How well do first-principles methods describe CaMoO4 (I41/a)?

Band gap. Calculations give 3.30 eV with PBE, 5.25 eV with HSE06@PBE, 3.35 eV with LDA, 4.86 eV with HSE06, 3.76 eV with r2SCAN and 3.31 eV with PBEsol. Experiment gives 3.79 eV (tetragonal scheelite, powder, UV-vis diffuse reflectance), 3.87 eV (powder, optical band gap) and 4.5 eV (tetragonal scheelite, single crystal, optical absorption).

Shear modulus. Calculations give 38.2 GPa with LDA and 35.17 GPa with PET-OMat-S+D3(BJ) (machine-learned potential). In the lab it is 39.9 GPa (powellite, single crystal, 298 K, isotropic average), 40 GPa and 39.84 GPa (293 K, Hill average from single-crystal elastic constants).

C11. Calculations give 138 GPa with PET-OMat-S+D3(BJ) (machine-learned potential) and 165.3 GPa with LDA. Measurements give 144.7 GPa (single crystal) and 144 GPa (powellite, single crystal, 298 K).

Young's modulus. Calculations give 92.02 GPa with PET-OMat-S+D3(BJ) (machine-learned potential) and 101.1 GPa with LDA. In the lab it is 103 GPa.

Lattice constant c. Calculations give 11.06 Å with LDA. Measurements give 11.43 Å (scheelite, 298 K, X-ray diffraction) and 11.44 Å.